Simulation summary

At the MACE-MPA-0 (machine-learned potential) level, BiLi₂AsO₆ (R3) shows a cell volume per atom of 11 Å³/atom. At the r2SCAN+rVV10 level, Sb₂S₃ (C2/m) shows a calculated E_g of 1.0 eV. When Sb2S3 (Pnma) is measured, the band gap is 1.7 eV (0 K). According to PET-OMat-S (machine-learned potential), Sn5Ge7 (P3) has a cell volume per atom of 29 Å³/atom. According to r2SCAN+rVV10, Co₂Cu intermetallic (P3̄m1) has a density of states within about 0.4 eV of the Fermi energy of 0.657 states/eV per atom, a spin polarization ratio near the Fermi energy of -59.25 % and a highest spin moment of any atom of 1.900 Bohr magnetons. According to RPBE, the lithium strontium titanium hydride LiSrTiH₆ (F4̄3m) has a highest spin moment of any atom of 0.717 Bohr magnetons. According to DFT-PBE, cubic VSrO₃ (Pm3̄m) (ferromagnetic (110) planes stacked antiferromagnetically) (remark: doubtful) has a highest spin moment of any atom of 0.090 Bohr magnetons. At the DFT-PBEsol level, cubic perovskite SnBaO₃ shows a calculated direct band gap of 1.215 eV. In experiments on SnBaO3 (Pm-3m), the smallest direct gap is 3.57 eV (cubic perovskite, single crystal, 300 K, STEM-EELS). At the MACE-MPA-0 (machine-learned potential) level, the gallium aluminum nitride GaAl₂N₃ (P3m1) shows a cell volume per atom of 11 Å³/atom. According to DFT (LDA), the tantalum arsenide Ta₃As₅ (Pmmm) has a density of states within about 0.2 eV of the Fermi energy of 0.543 states/eV per atom. At the MACE-MPA-0 (machine-learned potential) level, Ge₂ZrHfO₆ (P4/mmm) shows a cell volume per atom of 14 Å³/atom. According to DFT-PBE, Pb2SSe (P-4m2) has an elastic stiffness constant C11 of 29.76 GPa, an elastic stiffness constant C12 of 38.84 GPa, an elastic stiffness constant C13 of 31.66 GPa, an elastic stiffness constant C33 of 34.85 GPa and an elastic stiffness constant C44 of -4.92 GPa. According to PET-MAD-S 1.6 (machine-learned potential), LiMgAuSn intermetallic (F4̄3m) has an E_f of -0.4 eV per atom.